DFT results

## Ge2SSe (space group P21/m), sheet, 2 layers
HSE06@PBE results
valence band maximum below the vacuum level: 4.99 eV
lab value: Ge2SSe (alloy, Pnma): ionisation energy = 5.6 eV (XPS)

## Mo4SSeTe6, Va(Mo)[0] (next to 2 Mo, 1 S and 5 Te) in a sheet, supercell size: 24 atoms, reference: pure elements
DFT (PBE) results
remark: doubtful: it includes the strain energy of another functional's geometry
ΔE_f: 1.62 eV

## Sc3AlN4 (space group R-3m), (11-20) face, 7.8-Å-thick slab
SCAN results
theoretical direct band gap: 0.574 eV

## LaNbO4 (lanthanum orthoniobate) (space group I41/a), (001) face, 11.7-Å-thick slab
DFT (PBE) results
nearest-neighbor distance averaged over all atoms: 1.965 angstrom
slab thickness between the outermost nuclei: 10.59 angstrom
shortest interatomic distance: 1.832 angstrom

## YFe2B2 (space group I4/mmm)
r2SCAN meta-GGA results
density of states within about 0.4 eV of the Fermi energy: 0.542 states/eV per atom
spin polarization around the Fermi energy: -48.86 %
largest local spin magnetic moment μ_spin: 1.207 μ_B

## GeSi7 (space group P-4m2), under -3% of biaxial strain in the (001) plane
LAK results
theoretical widest band gap in the vicinity of the Fermi level: 0.816 eV
theoretical energy separation between the highest filled and lowest empty states: 0.816 eV

## Sb2O3 (antimony sesquioxide) (space group Pccn), (001) face, 8.1-Å-thick slab
PBEsol+D3(BJ) results
theoretical direct band gap: 2.030 eV
lab value: bulk Sb2O3 (orthorhombic, Pccn): optical gap = 3.3 eV

## TaMoSSe3 (space group P3m1), Br(S), 1-in-4 replacement
rev-vdW-DF2 results
substitutional energy: 0.82 eV

## hexagonal lutetium sesquioxide, (0001) face, 17.2-Å-thick slab
DFT (PBEsol) results
electron affinity: 2.85 eV
lab value: Lu2O3 (Ia-3): electron affinity = 2 eV

## Ti2Ni2AlSb (space group R3m), Zr(Ti) (site 1 of 2), 1-in-8 replacement
DFT (PBEsol) results
cell length a: 4.085 angstrom
c lattice constant: 20.19 angstrom
⟨d_NN⟩ (dopant site, 10-fold coordination): 2.774 angstrom
change in average atomic volume: 1.576 %

## SnSi5C6 (space group P3m1)
DFT-LDA results
remark: doubtful: it includes the strain energy of another functional's geometry
formation enthalpy: 0.00 eV/atom

## HfZrTi2O8 (space group Pm), N(O) (site 1 of 8), N doping level: 12.5%
DFT-LDA results
cell length a: 6.251 angstrom
b: 3.869 angstrom
c lattice constant: 9.056 angstrom
⟨d_NN⟩ (dopant site, 3-fold coordination): 2.042 angstrom
change in average atomic volume: 1.730 %

## GeSiO4 (space group P21), (001) surface, 14.1 Å film
HSE06@PBE results
theoretical direct band gap: 4.851 eV

## Si3H (space group P-3m1), nanosheet, 1L nanosheet
rev-vdW-DF2 results
geometric thickness (center to center of the outermost atoms): 10.11 angstrom
cell length a: 3.848 angstrom

## Al3GaSb3Bi (space group Pmm2), Sb(Bi)[0], supercell size: 32 atoms, reference: pure elements
PET-OMat-S+D3(BJ) (machine-learned potential) results
ΔE_f: -0.52 eV

## WN2 (tungsten dinitride) (space group P-6m2), (11-20) face, 5.8-Å-thick slab
r2SCAN meta-GGA results
E_vac − E_F: 3.77 eV

## La3Mg (space group Pm-3m), (111) face, 14.5-Å-thick slab
DFT (PBEsol) results
nearest-neighbor distance averaged over all atoms: 3.462 angstrom
slab thickness between the outermost nuclei: 11.58 angstrom
shortest interatomic distance: 3.435 angstrom

## LiO4I (space group I41/a), nanosheet, 4 monolayers
PBE+D3(BJ) results
electron affinity: 6.68 eV

## Al4As3P (space group P-43m)
PET-OMAD-S (machine-learned potential) results
bulk modulus B: 71 GPa

## NiPtGeSi (space group Pmn21)
DFT (PBE) results
volume per atom: 14.8 A^3/atom

## Ag (space group Fm-3m), (110) surface, 5.7 Å film
revPBE+D3(BJ) results
remark: doubtful
density of states within about 0.2 eV of the Fermi energy: 0.306 states/eV per atom

## WNbS2Se2 (space group P-6m2)
PBE+D3(BJ) results
cell length a: 3.274 angstrom
c lattice constant: 12.40 angstrom

## fcc palladium, (111) face, 18.2-Å-thick slab
DFT (PBE) results
nearest-neighbor distance averaged over all atoms: 2.784 angstrom
slab thickness between the outermost nuclei: 15.94 angstrom
shortest interatomic distance: 2.783 angstrom

## Au5CuSn6 (space group P-3m1)
DFT (PBE) results
cell length a: 4.377 angstrom
c lattice constant: 16.63 angstrom